According to r2SCAN+D3(BJ), TaSe2 [R-3m] (+0.8% biaxial strain in the (0001) plane) has a V/N of 22.7 Å3/atom. When unstrained TaSe2 (P63/mmc) is measured, the volume is 21.67 Å³/atom (diffraction).
According to PET-OMAD-S (machine-learned potential), rhombohedral Rb2ZrI3Br3 [R-3m, #166] has a V/N of 37.9 Å3/atom.
At the HSE level, triclinic CaGe2O5 ((001) in-plane biaxial strain of -1.5%) shows a V/N of 11.2 Å3/atom. Measurements on unstrained CaGe2O5 (P-1) find a volume of 11.35 Å³/atom (diffraction).
At the rVV10 level, orthorhombic CoOBr [Pmmn, #59] shows a V/N of 15.9 Å3/atom.
According to GGA-PBEsol, A15 Ta3Sn (pressurized to 4 GPa) has a V/N of 17.9 Å3/atom. Experiment gives Ta3Sn (Pm-3n) at ambient pressure a volume of 18.36 Å³/atom (diffraction).
According to r²SCAN, triclinic Sc2Re2BC2 [P1, #1] has a V/N of 13.1 Å3/atom.
At the PET-OMAD-S+D3(BJ) (machine-learned potential) level, triclinic Nb2O5 [P-1, #2] shows a V/N of 12.5 Å3/atom. As measured, Nb2O5 (C2/c) has a volume of 11.91 Å³/atom (diffraction).
At the PET-MAD-S 1.6+D3(BJ) (machine-learned potential) level, trigonal Ga4Al4TeSe7 [P3m1, #156] ((0001) in-plane biaxial strain of +0.75%) shows a V/N of 25.5 Å3/atom.
At the PET-OMat-S (machine-learned potential) level, monoclinic YHfTi2N4 [P2/m, #10] shows a V/N of 11.3 Å3/atom.
At the GGA-PBEsol level, tetragonal NbWFe2Co8 [P-4m2, #115] ((100) in-plane biaxial strain of +1.5%) shows a V/N of 11.6 Å3/atom.
According to GGA-PBEsol, tetragonal Al5SiTe4 [I4/m, #87] has a V/N of 22.7 Å3/atom.
According to GGA-PBEsol, tetragonal Fe4Pd4Pt5 [I4/m, #87] has a V/N of 14.0 Å3/atom.